Calculated properties

LaOI (P4/nmm)
functional: WC
V/N: 25.5 Å³/atom
lab value: volume = 26.12 Å³/atom (diffraction)

D022 TiAl3 (I4/mmm), P = 6 GPa
functional: DFT-LDA
V/N: 14.5 Å³/atom

CoAg2Al (P3m1), P = 10 GPa
functional: DFT (PBEsol)
V/N: 13.7 Å³/atom

Ni2InSb (P21), at 6 GPa
functional: DFT (PBEsol)
V/N: 15.2 Å³/atom

Sr2LaTaO6 (R-3)
functional: DFT (PBEsol)
V/N: 15.0 Å³/atom

Fe3CdSn (R3m), biaxially strained by -1.5% in the (0001) plane
functional: PET-OMat-S (machine-learned potential)
V/N: 15.6 Å³/atom

ordered Mg0.25Zn0.75O (P-43m), uniaxial strain ∥ [001]: -3%
functional: PET-MAD-S 1.6+D3(BJ) (machine-learned potential)
V/N: 11.6 Å³/atom

LiZnP (F-43m), -1% biaxial strain in the (001) plane
functional: PET-OMAD-S (machine-learned potential)
V/N: 15.0 Å³/atom
lab value: unstrained LiZnP (F-43m): volume = 16.08 Å³/atom (diffraction)

AuSn8Sb (C222), biaxially strained by -0.8% in the (001) plane
functional: PET-OMAD-S (machine-learned potential)
V/N: 26.4 Å³/atom

InAl2P3 (P3m1), +1% uniaxial strain along [1-100]
functional: DFT-LDA
V/N: 21.9 Å³/atom

ordered Hf0.4Ti0.6N (I4/mmm)
functional: DFT (PBEsol)
V/N: 10.3 Å³/atom

PbMgSeTe (R3m)
functional: PET-MAD-S 1.6 (machine-learned potential)
V/N: 27.8 Å³/atom

Au2ZnSiS4 (I-42m), P = 6 GPa
functional: r2SCAN meta-GGA
V/N: 19.1 Å³/atom

CdS (P6_3mc)
functional: DFT (PBE)
V/N: 26.0 Å³/atom
lab value: CdS (F-43m): volume = 24.81 Å³/atom (diffraction)

ScZnTlC2 (P-4m2), at 10 GPa
functional: DFT (PBE)
V/N: 15.2 Å³/atom

ZnSnO3 (C2/m), at 6 GPa
functional: rigid-ion Morse (force field)
V/N: 11.7 Å³/atom

TaNbMo6 (P4/mmm)
functional: DFT (PBEsol)
V/N: 16.2 Å³/atom

ordered Ge0.25Si0.75 (C2/m)
functional: DFT (PBE)
V/N: 21.3 Å³/atom

TiO2(B)
functional: GFN1-xTB (tight binding)
V/N: 10.6 Å³/atom
lab value: TiO2 (P42/mnm): volume = 10.41 Å³/atom (diffraction)

ordered Mg0.5Zn0.5O (P-6m2)
functional: revPBE+D3(BJ)
V/N: 11.4 Å³/atom

ordered LiTa0.5Nb0.5O3 (R3), P = 6 GPa
functional: MACE-MPA-0+D3(BJ) (machine-learned potential)
V/N: 10.2 Å³/atom

AlNbO4 (P-4m2)
functional: PET-OMat-S (machine-learned potential)
V/N: 10.3 Å³/atom

KSbN2O8 (R-3), biaxially strained by -3% in the (0001) plane
functional: PET-OMat-S (machine-learned potential)
V/N: 11.9 Å³/atom

SnSiO4 (Cmmm), +1% biaxial strain in the (001) plane
functional: DFT (PBEsol)
V/N: 10.1 Å³/atom

ordered Ga1.5In0.5O3 (Cm)
functional: MACE-MPA-0 (machine-learned potential)
V/N: 12.2 Å³/atom

cubic KCdF3 (Pm-3m)
functional: DFT (PBEsol)
V/N: 16.9 Å³/atom
lab value: KCdF3 (Pnma): volume = 16.13 Å³/atom (diffraction)

ordered W0.5Mo0.5N (P3m1)
functional: PET-OMat-S (machine-learned potential)
V/N: 10.2 Å³/atom

PbSi3Ge4 (P3m1)
functional: SCAN
V/N: 23.4 Å³/atom

Ge3N4 (I-43d), P = 6 GPa
functional: SevenNet-0 (machine-learned potential)
V/N: 11.2 Å³/atom

WMo5N6 (C2/m), -2% uniaxial strain along [010]
functional: PET-OMAD-S (machine-learned potential)
V/N: 9.7 Å³/atom

ZrNb4C2N3 (R3m)
functional: DFT (PBE)
V/N: 11.4 Å³/atom

rhombohedral GeTe, P = 1.5 GPa
functional: r2SCAN meta-GGA
V/N: 26.7 Å³/atom
lab value: GeTe (Fm-3m) at ambient pressure: volume = 27.16 Å³/atom (diffraction)